Benchmark for omeiite (OsAs2) (Pnnm)

Band gap: calculated: GW (G₀W₀@PBE) 1.01 eV; PBE 0.58 eV; r2SCAN+D4 0.81 eV; r2SCAN's gap plus its shift to 300 K, by r2SCAN's harmonic phonons, and in part a learned potential's expansion of a structure that it relaxed and DFT didn't, on the r2SCAN structure 0.67 eV; r2SCAN 0.80 eV; CAM-B3LYP, on the r2SCAN structure 3.71 eV; HSE06 1.27 eV; PBE0 1.94 eV; r2SCANh, on the r2SCAN structure 1.28 eV; GW (G₀W₀@PBEsol) 1.00 eV; AM05 0.67 eV; PBEsol 0.66 eV; DD-RSH-CAM with spin-orbit coupling, on the r2SCAN structure 1.09 eV; GW (G₀W₀@LDA) 0.91 eV | expt.: 0.9 eV (optical gap, 298 K, diffuse reflectance)
Volume: calculated: HSEsol 16.46 Å³/atom; PBEsol 16.87 Å³/atom; HSE06 16.78 Å³/atom; r2SCAN0 16.63 Å³/atom; LAK 17.56 Å³/atom; LDA 16.63 Å³/atom; PBE 17.42 Å³/atom; OFR2 16.9 Å³/atom; vdW-DF-cx+U 17.07 Å³/atom; WC 16.92 Å³/atom; PET-OMat-S (machine-learned potential) 17.41 Å³/atom; r2SCAN 17.06 Å³/atom; PBE0 16.78 Å³/atom; MACE-MPA-0+D3(BJ) (machine-learned potential) 16.76 Å³/atom | expt.: 16.66 Å³/atom (298 K, diffraction); 16.82 Å³/atom (diffraction)
Density: calculated: r2SCAN 11.04 g/cm³; r2SCAN+rVV10 11.13 g/cm³; HSE06 11.22 g/cm³; LDA 11.27 g/cm³; PBE 10.8 g/cm³; PBEsol 11.16 g/cm³; r2SCANh 11.16 g/cm³ | expt.: 11.191 g/cm³ (loellingite); 11.2 g/cm³ (omeiite, 298 K, calculated from cell of natural mineral, about 14% Ru on Os site, X-ray cell); 11.21 g/cm³ (omeiite); 11.19 g/cm³ (marcasite, from X-ray cell)